r2SCAN+D3 run on fluorapatite (pentacalcium fluoride triphosphate) finished: lattice constant a = 9.316 Å, lattice constant c = 6.848 Å [measured: a = 9.36, c = 6.88 Å (apatite, X-ray diffraction)]
r2SCAN+rVV10 run on fluorite TbO2 (Fm-3m), 4f electrons in the valence finished: lattice constant a = 5.249 Å [measured: a = 5.213 Å (diffraction)]
PBE0 run on CuSO4 (Pnma) finished: lattice constant a = 8.386 Å, lattice constant b = 6.752 Å, lattice constant c = 4.913 Å [measured: a = 8.396, b = 6.676, c = 4.827 Å (100 K, diffraction, on the paper's own axes)]
r2SCAN+D4 run on Tl2TeI6 (#14) finished: lattice constant a = 7.826 Å, lattice constant b = 8.375 Å, lattice constant c = 13.762 Å, cell angle β = 123.93 degrees [measured: a = 7.765, b = 8.174, c = 13.756 Å (X-ray powder diffraction, on the paper's own axes)]
DFT-PBEsol run on CsBi4Te6 (caesium bismuth telluride) (#12) finished: lattice constant a = 51.551 Å, lattice constant b = 4.378 Å, lattice constant c = 14.354 Å, cell angle β = 101.37 degrees [measured: a = 51.92, b = 4.402, c = 14.512 Å (single crystal, 293 K, single-crystal X-ray diffraction, on the paper's own axes)]
RPBE run on chalcopyrite zinc silicon diarsenide (#122) finished: lattice constant a = 5.727 Å, lattice constant c = 11.135 Å [measured: a = 5.59 Å (chalcopyrite)]
PBE0 run on cotunnite-type plumbous bromide finished: lattice constant a = 8.204 Å, lattice constant b = 4.701 Å, lattice constant c = 10.290 Å [measured: a = 8.068, b = 4.767, c = 9.466 Å (on the paper's own axes)]
DFT-PBEsol run on alpha-trimagnesium dibismuthide (#164) finished: lattice constant a = 4.660 Å, lattice constant c = 7.339 Å [measured: a = 4.675, c = 7.39 Å (hexagonal)]
r2SCAN+D4 run on ZnCr2Se4 (Fd-3m) finished: lattice constant a = 10.491 Å [measured: a = 10.443 Å (cubic)]
PBE+D3 run on K3NaSn3Se8 (P4/nbm) finished: lattice constant a = 8.059 Å, lattice constant c = 13.687 Å
r2SCANh run on orthorhombic BaBr2 (Pnma) finished: lattice constant a = 8.328 Å, lattice constant b = 4.992 Å, lattice constant c = 9.979 Å [measured: a = 8.276, b = 4.956, c = 9.919 Å (diffraction, on the paper's own axes)]
r2SCAN+D3 run on RbFeMo2O8 (rubidium iron molybdate) (#164) (remark: D3 may have made this false) finished: lattice constant a = 5.724 Å, lattice constant c = 7.626 Å [measured: a = 5.69, c = 7.48 Å]